Simulation summary

Crystal; Space group; Functional; Remark; Atomic volume [Å³/atom]; expt.
Mo3Co3Al2; R32; MACE-MPA-0 (machine-learned potential); -; 13.3; -
Pd7SnP2; Fmmm; DFT (PBEsol); doubtful: it relaxed to a cell whose proportions differ from the given one's by over 8%; 15.2; -
CoPdNi4B2; Pm; DFT (r2SCAN); -; 9.8; -
Sr2SnS3; C2/c; DFT (PBEsol); -; 25.9; -
RbLiGeF6; P312; DFT (LDA); -; 14.5; -
indium(I) selenide (In2Se); Cmcm; PET-OMat-S (machine-learned potential); -; 28.7; -
Y5RuCu4; P4/mmm; DFT (r2SCAN); -; 20.5; -
TaCu2Al; P4/mmm; r²SCAN+SOC; -; 13.7; -
cubic diamond (carbon); -; SCC-DFTB+LJ (tight binding); -; 5.7; volume = 5.67 Å³/atom (323 K, diffraction)
Fr2RbLuF6; Fm-3m; DFT (r2SCAN); -; 22.3; -
Ni2Ga2Al; P-3m1; DFT (LDA); -; 13.0; -
LuAg5; C2/m; PET-OMAD-S (machine-learned potential); doubtful: it relaxed to a cell whose proportions differ from the given one's by over 8%; 18.2; -